Calculated properties

[optB88-vdW] Zr3NbTi4Si8 [Pmm2], +2.4% biaxial strain in the (010) plane: density of states N(E) averaged over approximately EF ± 0.4 eV = 0.572 states/eV per atom
[SevenNet-0 (machine-learned potential)] GeSi2O6 [C222], -1.5% biaxial strain in the (001) plane: mean atomic volume = 14.7 A^3/atom
[DFT-LDA] scandium indium gallium oxide (ScInGa2O6) [R3, No. 146], -1.5% biaxial strain in the (0001) plane: direction-averaged in-plane stress σip (positive for tension) = -6.410 GPa
[DFT (r2SCAN)] BeCo [Pm-3m]: net magnetization = 0.32 μ_B/atom
[DFT (PBE)] aluminum gallium phosphide (AlGa3P4) [P-43m, No. 215]: calculated band-gap energy = 1.67 eV
[DFT (PBEsol)] tetragonal lithium indium oxide, -3.6% biaxial strain in the (001) plane, other dimensions held: E_strained − E_unstrained = 36.08 meV per atom, direction-averaged in-plane stress σip (positive for tension) = -15.87 GPa
[DFT (PBEsol)] scandium mononitride [P-6m2, No. 187]: ΔHf = -1.57 eV per atom; vs observed: ScN (Fm-3m): formation enthalpy -284.5 kJ/mol (single crystal, 298 K)
[DFT (PBEsol)] hafnium zirconium oxide (HfZr3O8) [I-42m, No. 121], +1.5% uniaxial strain along [110]: E_strained − E_unstrained = 1.682 meV per atom, applied uniaxial stress (σ > 0 for tension) = 3.412 GPa
[GW (G0W0@PBE)] titanium orthosilicate [Cmmm, No. 65], -2.25% biaxial strain in the (010) plane: calculated band-gap energy = 2.84 eV
[PET-OMat-S (machine-learned potential)] TiNbSi4 [Amm2]: ΔHf = -0.50 eV per atom
[DFT (r2SCAN)] TiNbSiGe [Pmm2], -2% biaxial strain in the (001) plane: unit-cell edge length a = 3.513 angstrom, b = 7.429 angstrom, cell parameter along the c axis = 4.735 angstrom, D_calc = 6.489 g/cc, average nearest-neighbor distance ⟨dNN⟩ = 2.558 angstrom, smallest first-neighbour distance of niobium = 2.541 angstrom
[MACE-MPA-0 (machine-learned potential)] lead titanium tin oxide (Pb2TiSnO6) [Pmm2, No. 25]: lowest optical phonon frequency at Γ (imaginary shown as negative) = -40.85 1/cm
[HSE06@PBE] Mg4Te3S [Cm, No. 8]: calculated Eg^dir = 2.640 eV
[r2SCAN+D3(BJ)] AlB3N3As [Pmm2]: ΔHf = -0.45 eV per atom
[MACE-MPA-0 (machine-learned potential)] tantalum vanadium boride (Ta3V3B8) [Cm, No. 8], -1.2% biaxial strain in the (001) plane: E_strained − E_unstrained = 5.601 meV per atom, direction-averaged in-plane stress σip (positive for tension) = -7.874 GPa
[DFT (r2SCAN)] B2 MoW: density of states N(E) averaged over approximately EF ± 0.2 eV = 0.469 states/eV per atom
[DFT (PBEsol)] indium gallium nitride (InGaN2) [P3m1, No. 156]: ΔHf = -0.25 eV per atom
[DFT (PBEsol)] zinc indium aluminum oxide (ZnInAlO4) [Imma, No. 74], -4.5% uniaxial strain along [010], other dimensions held (remark: doubtful): reciprocal of the direction-averaged inverse hole effective mass = 1.680 mₑ
[MACE-MPA-0 (machine-learned potential)] gallium antimonide, +2% uniaxial strain along [111] (remark: without LO-TO splitting): top zone-centre optical mode = 197 1/cm; vs observed: unstrained GaSb (zinc blende, F-43m): highest zone-centre phonon 225.6 cm⁻¹ (Raman scattering)
[DFT (r2SCAN)] Cd6SSe5 [R3, No. 146]: G_Hill = 15.18 GPa, Hill Young's modulus EH = 41.55 GPa, stiffness matrix element C11 = 74.00 GPa, stiffness matrix element C12 = 45.10 GPa, stiffness matrix element C13 = 38.17 GPa
[MACE-MPA-0 (machine-learned potential)] sodium cobalt chloride (NaCoCl3) [Cmcm, No. 63], +0.8% biaxial strain in the (001) plane: mean atomic volume = 20.9 A^3/atom
[DFT (r2SCAN)] Nb2FePt3 [R-3m] (remark: not the ground state): calculated band-gap energy = 0.00 eV
[DFT (PBE)] MgCo6Ga6 intermetallic [P6/mmm, No. 191]: density of states N(E) averaged over approximately EF ± 0.4 eV = 0.947 states/eV per atom, degree of spin polarisation around EF = -49.00 %, largest atomic spin magnetic moment = 0.554 Bohr magnetons
[GFN1-xTB (tight binding)] Mo3WSe8 [Imm2]: mean atomic volume = 19.7 A^3/atom
[DFT (PBEsol)] FeB-type titanium monosilicide [Pnma, No. 62]: unit-cell edge length a = 6.452 angstrom, b = 3.623 angstrom, cell parameter along the c axis = 4.964 angstrom, D_calc = 4.348 g/cc, average nearest-neighbor distance ⟨dNN⟩ = 2.468 angstrom, smallest first-neighbour distance of silicon = 2.391 angstrom; vs observed: a = 6.55, b = 3.64, c = 4.99 Å (published cell of synthetic TiSi, on the paper's own axes), density 4.32 g/cm³ (orthorhombic, theoretical density)
[DFT (r2SCAN)] galena (lead(II) sulfide), +1.6% uniaxial strain along [001]: mean atomic volume = 26.9 A^3/atom; vs observed: unstrained PbS (Fm-3m): volume 25.91 Å³/atom (150 K, diffraction)
[DFT (PBEsol)] barium calcium zirconium oxide (BaCaZr2O6) [P4/mmm, No. 123]: mean atomic volume = 14.2 A^3/atom
[DFT (PBE)] tungsten molybdenum oxide (WMo3O12), 2D form, +1% biaxial strain in its plane (remark: doubtful): CBM depth below vacuum = 6.82 eV
[DFT (r2SCAN)] palladium silicide [Pnnm, No. 58]: longest Si–neighbour distance in the first coordination sphere = 2.848 angstrom
[PBE+D3(BJ)] InP [P-6m2]: density of states N(E) averaged over approximately EF ± 0.2 eV = 0.504 states/eV per atom, mean Fermi velocity ⟨vF⟩ = 8.284 10⁵ m/s, ΔE relative to the WZ phase = 340.1 meV per atom
[PET-OMat-S (machine-learned potential)] LiDyPd4 intermetallic [F-43m, No. 216], -0.75% biaxial strain in the (001) plane: E_strained − E_unstrained = 0.712 meV per atom, direction-averaged in-plane stress σip (positive for tension) = -0.890 GPa
[DFT (PBE)] MgDy4Ni [F-43m]: unit-cell edge length a = 13.58 angstrom; vs observed: a = 13.551 Å (X-ray diffraction)